| Crystal | Symmetry | System | Theory | Remark | Volume per atom [Å3/atom] | lab value |
|---|---|---|---|---|---|---|
| Be-Nb compound Be$_2$Nb | P6/mmm, #191 | - | PBEsol | - | 11.4 | - |
| Mg-Cu-Zn compound Mg$_3$CuZn$_2$ | P4/mmm, #123 | - | PBEsol | - | 16.5 | - |
| ordered ZnS$_{0.25}$Se$_{0.75}$ | Pmmm, #47 | - | PET-MAD-S 1.6 (machine-learned potential) | - | 18.1 | - |
| yttrium bismuth oxide YBiO$_4$ | P2/c, #13 | - | LDA | doubtful | 12.7 | - |
| strontium copper oxide SrCu$_2$O$_3$ | Pmmn, #59 | -1% axial strain in the [001] direction | BEEF-vdW | - | 13.9 | - |
| Ni3AgN | Pm-3m | - | PET-OMat-S (machine-learned potential) | - | 11.1 | - |
| lead zirconium oxide PbZrO$_3$ | R$\bar{3}$c, #167 | - | r2SCAN | - | 14.2 | PbZrO3 (Pbam): volume 14.27 Å³/atom (100 K, diffraction) |
| ScMnCo4 | F-43m | - | HSE06 | - | 13.6 | - |
| Zr$_3$ON | R32, #155 | - | PBEsol | - | 14.1 | - |
| potassium aluminum thallium iodide K$_2$AlTlI$_6$ | R3, #146 | - | PET-OMat-S (machine-learned potential) | - | 44.6 | - |
| TiAg3 | I4/mmm | - | EAM (force field) | - | 17.3 | - |
| cesium tungsten bromide CsWBr$_6$ | R$\bar{3}$m, #166 | - | r²SCAN+SOC | - | 35.1 | - |
| Nb2Ag | P4/nmm | - | LDA | - | 16.9 | - |
| Hf5TiS6 | P-62m | +1% biaxial strain in the (0001) plane | r²SCAN+SOC | - | 17.0 | - |
| Eu4AgAs | Cmmm | - | r²SCAN+D3(BJ) | - | 30.2 | - |
| YScCS | R3m | - | HSE12s | - | 17.0 | - |